Compound, Symmetry, System, Theory, Remark, Result, experiment
Ti₄PtNiAl₆, Imm2, "under biaxial strain of +1% in the (001) plane, other dimensions fixed", hybrid DFT (HSE06), -, density of states within about 0.4 eV of the Fermi energy 0.469 states/eV per atom; E_strained − E_unstrained 2.967 meV atom⁻¹; average in-plane stress (tensile positive) 3.016 GPa, -
ordered In₂Se₀.₅S₀.₅, Amm2, (001) plane strained biaxially by +1.5%, r2SCAN+SOC, -, calculated energy band gap 0.00 eV, -
YCuSTe, R3̄m, -, r2SCAN+rVV10, -, ΔEf -1.34 eV atom⁻¹, -
NbRuSi, P-62m, -, hybrid DFT (HSE06), -, calculated energy band gap 0.00 eV, "NbRuSi (TiFeSi type, oI36, Ima2): band gap = 0 eV (a metal, no gap)"
BaVCl6, R-3, -, DFT (r2SCAN), -, maximum spin magnetic moment on a single atom 1.026 μB, -
pyrite-type tin(IV) oxide, Pa3̄, +1.12% [110]/[001] shear strain, hybrid DFT (HSE06), -, effective mass of electrons 0.19 mₑ, unstrained SnO2 (P42/mnm): electron mass = 0.3 m_e (density-of-states)
fluorite calcium difluoride, -, (110) plane strained biaxially by -3%, DFT (LDA), -, calculated energy band gap 6.96 eV, unstrained CaF2 (Fm-3m): band gap = 11.8 eV
cubic PbHfO3, Pm-3m, -, MS2, -, ΔEf -2.48 eV atom⁻¹, -
La₄Ge₂SSe, Cmmm, P = 1 GPa, SCAN, -, density of states within about 0.2 eV of the Fermi energy 0.242 states/eV per atom, -
Li2CaMgCl6, R3, -, vdW-DF, -, effective mass of electrons 0.46 mₑ, -
Sr₂FeAsO₆, I4/m, ferromagnetic (101) planes stacked antiferromagnetically, DFT (r2SCAN), -, onset energy of strong light absorption (abs. coeff. 10/μm) 2.354 eV; R at 589 nm 22.77 %; refractive index n (λ = 589 nm) 2.818; extinction coefficient κ (λ = 589 nm) 0.137; refractive index n (λ = 193 nm) 1.875; extinction coefficient κ (λ = 193 nm) 0.394, -
Mg₃Zn₃S₂Se₄, Cm, -, DFT (PBEsol), -, atomic volume 23.1 Å^3/atom, -
RhPdNi₂Si₂, P4mm, -, DFT (PBEsol), -, density of states within about 0.2 eV of the Fermi energy 0.336 states/eV per atom, -
CsTlRuF₆, F4̄3m, -, DFT (LDA), -, net magnetic moment μ 0.22 μB per atom, -
Ag₄InSn₂Sb, I4/mmm, -, r2SCAN+rVV10, -, ΔEf 0.21 eV atom⁻¹, -
C₄H₉N₅, C2/c, -, DFT (r2SCAN), doubtful, mh* (harmonic average over directions) 3.601 mₑ, -
Sn₂TaSe₄Te₂, P3m1, -, rev-vdW-DF2, -, atomic volume 26.3 Å^3/atom, -
Rb₂KAg₃Sb₂, R3̄m, -, hybrid DFT (HSE06), -, calculated energy band gap 1.85 eV, -
YLuAu₆, Pmm2, uniaxial strain ∥ [001]: +1.5%, optB86b-vdW, -, calculated energy band gap 0.00 eV, -
Pb2Si2CGe3, Cmm2, -, DFT (PBEsol), -, ΔEf 0.44 eV atom⁻¹, -
PdPt₂Al, P4/mmm, -, DFT (r2SCAN), -, elastic Debye temperature θD 325.5 K, -
NiGeS₂, P4/nmm, -, r2SCAN+rVV10, -, atomic volume 18.7 Å^3/atom, -
Mn₄Co₃Ni, I4/mmm, -, rVV10, without LO-TO splitting, highest optical phonon frequency at Γ 297 cm-1, -
L10 TiRh, -, uniaxial strain ∥ [001]: -3%, DFT (PBEsol), -, calculated energy band gap 0.00 eV, "unstrained TiRh (phase not stated): band gap = 0 eV (a metal, no gap)"